First-principles data

a BaGa3(10-11) slab [P6_3/mmc] (film thickness 14.5 Å) was studied in HSE06 hybrid DFT, where its density of states within about 0.2 eV of the Fermi level equals 0.487 states/eV per atom.
Within HSE12, a VMoTaO6(001) slab [P-42_1m] (film thickness 17.1 Å) (remark: doubtful: it includes the strain energy of another functional's geometry) is found to have a surface energy of 2.26 J/m2.
Within r2SCAN+D3(BJ), a 2D form of Hf2TaTe6 [C2/m] (2-layer-thick film) is found to have a work function of 4.65 eV.
Within r2SCAN meta-GGA, a neutral vacant silver site (site 2 of 3) in Ba2Ag4Zn3Ga [P-4m2] (30-site supercell) is found to have a mean outward shift of the defect site's first shell of neighbours of -0.001 Å and a largest shift of a host atom of 0.174 Å.
Within WC, K2LiAlP2 [Ibam] is found to have a hole mass (harmonic mean over directions) of 1.947 m_e.
A neutral Zn vacancy (site 1 of 2) in CdZn3Se4 [Pmm2] (32-atom cell) was studied in HSE06 hybrid DFT (remark: doubtful: a hybrid seldom loses a moment, so this one has probably kept a false state from its start), where its calculated widest gap near the Fermi level equals 2.003 eV, its calculated gap between filled and empty levels equals 0.000 eV, its net spin moment of the cell equals 0.000 μB and its largest spin moment on one atom equals 0.000 μB. As measured, CdZn3Se4 (alloy, F-43m) has a band gap of 2.46 eV (film, 15 K, photoluminescence).
Within HSE06 hybrid DFT, the (010) surface of MgPb3S3Se [Cm] (8.2 Å film) is found to have an ionization potential of 5.18 eV.
Within r2SCAN meta-GGA, an In2GaN3(11-20) slab [P-3m1] (film thickness 9.6 Å) is found to have a work function of 4.77 eV.
Within revTPSS, Mo2IrPt5 [Amm2] (remark: doubtful: it includes the strain energy of another functional's geometry) is found to have an energy of mixing from MoIr3 and MoPt3 in the P63/mmc structure of 33.03 meV/atom.
a Ca3TaN3(001) slab [Cmcm] (film thickness 12.7 Å) was studied in N12, where its calculated smallest direct gap equals 0.366 eV.
a V4Rh(010) slab [C2/m] (film thickness 6.2 Å) was studied in DFT (PBEsol), where its work function equals 4.71 eV.
Within r2SCAN meta-GGA, ZrTiTa3Si4 [P2_1] is found to have a formation energy of -0.78 eV/atom.